Calculated properties

Se at the P position (next to 3 Al and 1 In) in AlIn2N2P (P3m1, No. 156) (1 of 6 replaced) was studied in AM05, where its DOS within ~0.4 eV of EF equals 0.090 states/eV per atom.
Within PBEsol, CuGaSe2 (P-4m2) is found to have a bulk elastic modulus of 71 GPa. As measured, CuGaSe2 (chalcopyrite, I-42d) has a bulk modulus of 71 GPa.
Within MACE-MPA-0 (machine-learned potential), CN3Nb4 (Pm-3m, No. 221) is found to have a bulk elastic modulus of 319 GPa.
The (010) surface of Zn4S3Se (Cm) (5.9 Å film) was studied in r2SCAN+rVV10, where its CBM depth below vacuum equals 3.49 eV.
Cd4SeTe3 (P-43m, No. 215) was studied in PBE0@PBE, where its theoretical band gap Eg equals 1.98 eV.
Within PBEsol, the (110) surface of PtNiZn2 intermetallic (Pmmm, No. 47) (film 6.4 angstroms in thickness) is found to have a DOS within ~0.2 eV of EF of 0.508 states/eV per atom.
Within PBE, the (001) surface of Ta2WSi6 (C222) (13.0 Å film) is found to have a DOS within ~0.2 eV of EF of 0.591 states/eV per atom.
A sheet of SnS was studied in PBE, where its CBM depth below vacuum equals 3.06 eV.
magnesium metagermanate (C2/m, No. 12) was studied in PBE, where its mean atomic volume equals 11.3 Å³/atom. Measurements on MgGeO3 (C2/c) find a volume of 10.88 Å³/atom (293 K, diffraction).
Within PBE+D3(BJ), a sheet of GaGeTe (R-3m) (2 layers) is found to have a CBM depth below vacuum of 4.14 eV.
Within HSE06, SiSn (Imm2, No. 44) is found to have a theoretical smallest valence-to-conduction band gap at the same k-point of 0.332 eV.
Within mBJ, Mg4TeSSe2 (P2/m) is found to have a mh* (harmonic average over directions) of 0.408 m_e.
The (110) surface of body-centered cubic columbium (film 13.9 angstroms in thickness) was studied in PBEsol, where its E_surf equals 2.32 J m⁻². When Nb (Im-3m) is measured, the mean surface energy is 2.1 J/m² (high temperature, near melting point).
Mn9InGa2 intermetallic (P-62m, No. 189) was studied in PBEsol (remark: doubtful), where its DOS within ~0.4 eV of EF equals 1.112 states/eV per atom, its DOS spin polarization near EF equals -13.05 %, its largest single-site spin moment (m_max) equals 0.968 μ_B and its ΔH_mix relative to Mn3Ga (P-6m2) and Mn3In (P-6m2) equals 14.97 meV per atom.
Within r2SCAN, a neutral missing Ga atom (site 2 of 3) in Ga3Al2As5 (gallium aluminum arsenide) (R3m, No. 160) (40-atom supercell, elemental reference states) (remark: doubtful: it includes the strain energy of another functional's geometry) is found to have an E_f of 4.04 eV.
AlGa3As4 (Cm) was studied in LDA, where its mean atomic volume equals 22.4 Å³/atom.